Simulation summary

rev-vdW-DF2 predicts that a Sb-for-Se substitution (SbSe) in HfSe2 (No. 164) (under -3% of biaxial strain in the (0001) plane, 1 in 18) (remark: doubtful: it includes the strain energy of another functional's geometry) has a substitution energy E_sub of 2.57 eV.
DFT (PBE) gives AsIn3Sb2 (No. 8) (under +2.25% of biaxial strain in the (001) plane) (remark: doubtful: the k-points may have missed a band edge, or a crossing of bands) a theoretical occupied-unoccupied gap of 0.063 eV.
DFT (PBEsol) predicts that the (10-10) surface of LuF3 (P-3m1) (6.7 Å film) has a surface energy σ of 0.31 J/m^2.
r2SCAN meta-GGA gives the (111) surface of Al3Ag (Pm-3m) (11.6 Å film) (remark: doubtful: it includes the strain energy of another functional's geometry) a surface energy σ of 0.65 J/m^2.
r2SCAN meta-GGA gives Cd2O4Si (No. 55) a mean atomic volume of 10.8 Å3/atom.
DFT (PBE) predicts that the (11-20) surface of rhombohedral Bi (R-3m) (4.6 Å film) has a vacuum work function of 4.04 eV. In experiments on Bi (R-3m), the work function is 4.22 eV (relatively uncertain value, photoemission).
AM05 gives a neutral Si antisite on the Ge site (SiGe) in GeSi2Sn (No. 115) (32-atom cell, from the pure elements) (remark: doubtful: it includes the strain energy of another functional's geometry) a formation energy of 0.06 eV.
DFT-LDA predicts that the (110) AlCo2Nb surface (No. 123) (7.8 Å film) has an electronic DOS in a window of about ±0.2 eV centered on the Fermi energy of 1.110 states/eV per atom.
DFT (PBE) predicts that the (10-10) surface of LiC6 (P6/mmm) (7.5 Å film) has an electronic DOS in a window of about ±0.2 eV centered on the Fermi energy of 0.317 states/eV per atom.
DFT-LDA gives a sheet of HfS2Se2Ti (No. 6) (2 layers) (remark: doubtful) an electronic DOS in a window of about ±0.2 eV centered on the Fermi energy of 0.136 states/eV per atom.
DFT (PBE) predicts that the (100) B2HfTi surface (No. 31) (7.8 Å film) has a vacuum work function of 3.79 eV.
PBE+D3(BJ) gives HfS3SeSn (No. 8) an a-axis lattice constant of 13.21 Å, a cell length b of 3.667 Å, a c lattice constant of 6.447 Å, a mass density of 5.663 g/cm3, a mean nearest-neighbor separation of 2.574 Å and a conventional unit cell angle β of 117.5 degrees.
DFT (PBEsol) gives the (010) AuCuIn8 surface (No. 21) (11.9 Å film) (remark: doubtful) an electronic DOS in a window of about ±0.2 eV centered on the Fermi energy of 0.483 states/eV per atom.
DFT-LDA predicts that MoNbSe4 (No. 51) (remark: doubtful: it includes the strain energy of another functional's geometry) has a ΔE_f of -0.78 eV per atom.
HSE06@PBE predicts that the (010) O4SiSn surface (No. 65) (13.0 Å film) has an ionization energy of 8.62 eV.
DFT (PBEsol) predicts that the (010) surface of In2AlAs3 (Cc) (19.2 Å film) has an electron affinity (EA) of 4.26 eV.
r2SCAN+D3(BJ) predicts that Ga3AlP4 (P-4m2) has a theoretical maximum bandgap in the neighbourhood of the Fermi energy of 1.900 eV and a theoretical occupied-unoccupied gap of 1.900 eV.
vdW-DF2 predicts that a sheet of InGa2AlS6 (Cm) (1 layer) (remark: doubtful) has an electron affinity (EA) of 5.29 eV.
DFT (PBEsol) predicts that a (11-20) film of GaLiSe2 (about 8 Å thick (on the ordered crystal's own axes)) has an electron affinity (EA) of 4.48 eV.
DFT-LDA predicts that V2Mo8Ge3Si3 (C2) has an electronic DOS in a window of about ±0.4 eV centered on the Fermi energy of 0.647 states/eV per atom.
PBE+D3(BJ) predicts that the (100) theta-Al2O3 surface (17.2 Å film) (remark: doubtful: it includes the strain energy of another functional's geometry) has a surface energy σ of 1.02 J/m^2. In the lab, Al2O3 (phase not stated) shows a mean surface energy of 0.9 J/m².
DFT (PBEsol) gives Au2P2Pb (No. 63) an a-axis lattice constant of 3.225 Å, a cell length b of 11.39 Å and a c lattice constant of 11.21 Å. Measurements on it find a = 3.236, b = 11.371, c = 11.218 Å (diffraction, on the paper's own axes).
DFT (PBEsol) predicts that the (100) AsFe2 surface (No. 129) (8.9 Å film) has a vacuum work function of 4.66 eV.
DFT (PBE) gives Cl4K3Tl (No. 221) a mean atomic volume of 33.1 Å3/atom.
DFT-LDA predicts that CrN4Ti3 (No. 123) has an electronic DOS in a window of about ±0.4 eV centered on the Fermi energy of 0.481 states/eV per atom and a largest on-site spin moment of 1.840 Bohr magnetons.
DFT-LDA predicts that a neutral Sn antisite on the Na site (SnNa) in NaPSn (No. 186) (24-atom cell, from the pure elements) has a formation energy of 1.51 eV.
DFT (PBEsol) predicts that a Sb-for-Ge substitution (SbGe) in GeSiW (No. 107) (1 in 9) has a substitution energy E_sub of 1.56 eV.
DFT (PBE) predicts that the (10-10) surface of MoGe (P6/mmm) (10.9 Å film) has a theoretical E_gap of 0.00 eV.
HSE06@PBE gives the (110) CsKO surface (No. 216) (9.3 Å film) a theoretical E_gap of 2.32 eV.
PBEsol+D3 predicts that trigonal Se has a theoretical maximum bandgap in the neighbourhood of the Fermi energy of 0.207 eV and a theoretical occupied-unoccupied gap of 0.207 eV. Experiment gives it a band gap of 1.85 eV (300 K).
DFT (PBE) gives the (110) AlMn2Nb surface (No. 225) (8.5 Å film) an electronic DOS in a window of about ±0.2 eV centered on the Fermi energy of 0.915 states/eV per atom, a spin polarisation in the vicinity of the Fermi level of -26.69 % and a largest on-site spin moment of 2.523 Bohr magnetons.
PBE0@PBE gives a sheet of γ-GaSe (R3m) (2 layers) a theoretical minimum direct band gap of 2.912 eV. In the lab, GaSe (R3m) shows a band gap of 2.3 eV (film, doped, 3 layers, 77 K, Scanning tunnelling spectroscopy).